Calculated properties

PBE gives PtV2P2Br2 in C2/m (-2% uniaxial strain along [100]) a volume of 19.0 Å³/atom.
LDA gives Ge1 O2 Zn1 in #36 a formation energy of -1.39 eV/atom.
HSE06 predicts that a sheet of Ge1 S1 Se1 (isotropic in-plane strain of +1.5%) has a calculated smallest direct gap of 1.437 eV.
PET-OMAD-S (machine-learned potential) gives Nb1 O5 W1 in #107 a lowest optical phonon at the zone centre (negative if imaginary) of -174.3 cm⁻¹.
PET-OMat-S+D3(BJ) (machine-learned potential) gives HfZrO4 in P-4m2 (+1.6% uniaxial strain along [110], other dimensions held) an energy relative to the unstrained cell of 4.055 meV/atom and a uniaxial stress, positive in tension of 7.217 GPa.
r2SCAN+D3(BJ) gives realgar (AsS) a lattice constant a of 6.592 Å, a lattice constant b of 13.53 Å, a lattice constant c of 9.751 Å, a density of 3.563 g/cm³, a mean distance to the nearest neighbour of 2.239 Å and a β of the conventional cell of 113.5 °. Experiment gives AsS (P21/c) a = 9.33, b = 13.568, c = 6.593 Å (realgar (alpha-As4S4), monoclinic, 303 K, X-ray powder diffraction, on the paper's own axes) and a density of 3.59 g/cm³ (realgar, X-ray cell).
r2SCAN gives C1 N4 V5 in #166 (at 6 GPa) a change in volume of -1.748 %.
r2SCAN predicts that a sheet of Cl3 Cr2 F3 (in-plane uniaxial ε = +2.4%, ⊥ shortest lattice translation) (remark: doubtful) has a calculated band gap of 1.73 eV.
EAM (force field) predicts that Co3 Ni3 Pt2 in #99 has a shear modulus (Hill average) of 60.83 GPa, a Young's modulus (Hill average) of 165.7 GPa, an elastic constant C11 of 243.2 GPa, an elastic constant C12 of 179.3 GPa, an elastic constant C13 of 179.3 GPa and an elastic constant C33 of 242.0 GPa.
PBE0@PBE gives a sheet of Ge1 Sb2 Te4 a calculated band gap of 1.20 eV.
PBE+U predicts that Co1 F9 K3 Mn2 in #2 has a volume of 15.4 Å³/atom.
HSE06@PBE predicts that a sheet of Mo1 Se1 Te1 (remark: doubtful) has an electron affinity of 3.76 eV.